## CuAl2-type Cr₂B, +2% strain applied along the [001] axis
WC results
average volume per atom: 9 Å³ per atom
measured: unstrained Cr2B (I4/mcm): volume = 9.67 Å³/atom (diffraction)

## CsAlS₂ (No. 166)
WC results
computed Eg^dir: 2.238 eV

## ZrNbCu₂Sn₄ (No. 35), Cmm2 ordering
HSE06 results
remark: doubtful: it includes the strain energy of another functional's geometry
enthalpy of formation: -0.2 eV atom⁻¹

## LiAgSc₂Se₄ (No. 82)
HSE06 results
single-crystal elastic constant C33: 48.86 GPa
single-crystal elastic constant C44: 13.43 GPa
Poisson's ratio (Hill): 0.384
aggregate compressional wave velocity VP: 3.578 km/s
S-wave velocity of the polycrystalline material: 1.554 km/s
Debye temperature from elastic constants: 173.8 K

## Sc₆AlGaO₂ (No. 69), -1.5% strain applied along the [010] axis
r2SCAN results
lattice parameter along the a axis: 6.597 Å
unit-cell edge length b: 8.343 Å
lattice constant c: 12.25 Å
crystal density: 3.926 g/cm3
mean nearest-neighbour distance: 2.348 Å
d_min(Ga–first shell): 3.047 Å

## TaMnRu₆ (No. 123)
PBEsol results
computed electronic band gap: 0.0 eV

## Ru₃Co₃Pt₂Ni₂ (No. 99)
MACE-MPA-0 (machine-learned potential) results
average volume per atom: 13 Å³ per atom

## SnGePb4 (P-3m1), at 3 GPa
PBEsol results
electronic density of states near the Fermi level (within about 0.4 eV): 0.270 states/eV per atom

## C2H6Cl5TaTe (Cmc21), at 1 GPa
r²SCAN+D3(BJ) results
computed electronic band gap: 2.0 eV

## tetragonal AgGaS₂, +3% strain applied along the [100] axis
HSE06 results
computed Eg^dir: 2.269 eV
strain energy: 2.615 meV per atom
applied uniaxial stress (σ > 0 for tension): 1.354 GPa
measured: unstrained AgGaS2 (I-42d): band gap = 2.7 eV

## Sn4Pb2STe5 (P3m1), -1.5% uniaxial strain along [11-20]
r2SCAN results
average volume per atom: 32 Å³ per atom

## Cd5ZnSSe5 (P3m1)
evGW@r²SCAN results
computed Eg^dir: 1.773 eV

## Pt₃NiTe₈ (No. 166), constrained to the Pt₃NiSe₈ lattice
OFR2 results
electronic density of states near the Fermi level (within about 0.4 eV): 0.475 states/eV per atom

## CO₂-III, +1.5% equibiaxial strain in (010)
HSE06+D3 results
lowest zone-center optical phonon frequency (negative if imaginary): 49.51 cm^-1

## TlPbI₃ (No. 63), +2.4% equibiaxial strain in (001)
LAK results
mh* (harmonic average over directions): 0.808 m0

## TiIr₂B₄ (No. 71)
PET-OMat-S (machine-learned potential) results
average volume per atom: 10 Å³ per atom

## IrBO₃ (No. 167)
r2SCAN results
remark: doubtful: two programs disagree under PBEsol
extinction coefficient k at 193 nm: 0.944

## SnPSe₂ (No. 11)
PBEsol results
enthalpy of formation: -0.1 eV atom⁻¹

## Li₉NTe₃ (No. 221)
PBEsol results
average volume per atom: 17 Å³ per atom

## CaAl₂S₄ (No. 97), +1.6% strain applied along the [100] axis
r2SCAN results
remark: doubtful
effective mass of electrons: 0.72 m0

## Heusler NbCo2Al (Fm-3m)
WC results
computed electronic band gap: 0.0 eV

## Cr₂CdC (No. 160)
r²SCAN+rVV10 results
electronic density of states near the Fermi level (within about 0.2 eV): 0.575 states/eV per atom
⟨vF⟩: 2.509 10⁵ m/s
spin polarization P close to the Fermi level: 0.83 %
largest on-site spin moment: 1.711 μ_B

## C₆H₁₈AlCl₃N₂ (No. 62), -1% strain applied along the [100] axis
r²SCAN+D3(BJ) results
effective mass of electrons: 1.18 m0

## C6Cl4S4 (P21/c)
vdW-DF-cx results
effective mass of electrons: 1.72 m0